{"compound": "Mo3Sb7", "space_group": "Im-3m", "measured": "a = 9.551 Å (cubic Ir3Ge7-type, powder X-ray diffraction)", "method": "revPBE+D3", "lattice constant a [Å]": 9.466}
{"compound": "cubic BaZrO3", "space_group": "No. 221", "measured": "highest zone-centre phonon = 516 cm⁻¹ (cubic perovskite, single crystal, infrared reflectivity with Kramers-Kronig analysis)", "method": "revPBE+D3", "remark": "without LO-TO splitting", "highest optical phonon frequency at Γ [cm-1]": 491}
{"compound": "AlTi4N3 MAX phase", "measured": "highest zone-centre phonon = 592 cm⁻¹ (300 K, Raman scattering)", "method": "optB88-vdW", "remark": "without LO-TO splitting", "highest optical phonon frequency at Γ [cm-1]": 602}
{"compound": "Nb2AlC MAX phase", "space_group": "No. 194", "method": "BEEF-vdW", "mean atomic volume [Å^3/atom]": 14.7}
{"compound": "Pb5(PO4)3Cl", "space_group": "No. 176", "measured": "refractive index = 2.05 (pyromorphite, single crystal, at 589 nm), size of the birefringence = 0.008 (pyromorphite, single crystal, at 589 nm)", "method": "r2SCAN", "remark": "of the electrons alone, at long wavelengths", "refractive index": 2.02, "birefringence": 8.16e-05}
{"compound": "Ba3ThSe7", "space_group": "No. 44", "method": "rVV10", "calculated Eg^dir [eV]": 0.68}
{"compound": "Li2In2SiSe6", "space_group": "No. 9", "measured": "volume = 25.07 Å³/atom (296 K, diffraction)", "method": "vdW-DF-cx", "mean atomic volume [Å^3/atom]": 25.0}
{"compound": "Hg3Se2Br2", "space_group": "No. 12", "method": "BLYP", "remark": "it relaxed far from the starting structure", "formation energy [eV atom⁻¹]": -0.24}
{"compound": "Ta2AlC MAX phase", "method": "r2SCAN", "cohesive energy [eV atom⁻¹]": 7.34}
{"compound": "ZrSeS", "space_group": "No. 156", "method": "r2SCAN0", "mean atomic volume [Å^3/atom]": 25.5}
{"compound": "D0a NbNi3", "measured": "a = 4.26, b = 5.116, c = 4.565 Å (diffraction, on the paper's own axes)", "method": "B3LYP", "lattice constant a [Å]": 4.284, "b [Å]": 5.093, "lattice parameter c [Å]": 4.557}
{"compound": "Cd4P2I3", "space_group": "No. 61", "method": "vdW-DF2", "formation energy [eV atom⁻¹]": -0.36}
{"compound": "2H-MoSe2", "space_group": "P63/mmc", "measured": "bulk modulus = 45.7 GPa", "method": "rVV10", "K0 [GPa]": 49}
{"compound": "L12 Ni3Al", "measured": "bulk modulus = 173.9 GPa (single crystal)", "method": "r2SCAN, Reuss's bound at 300 K", "K0 [GPa]": 193}
{"compound": "rock-salt SrTe", "space_group": "No. 225", "measured": "bulk modulus = 40 GPa (powder, high-pressure X-ray diffraction)", "method": "rVV10", "K0 [GPa]": 34}
{"compound": "CoGa3", "space_group": "No. 136", "measured": "a = 6.237, c = 6.435 Å (diffraction)", "method": "LDA", "lattice constant a [Å]": 6.102, "lattice parameter c [Å]": 6.294}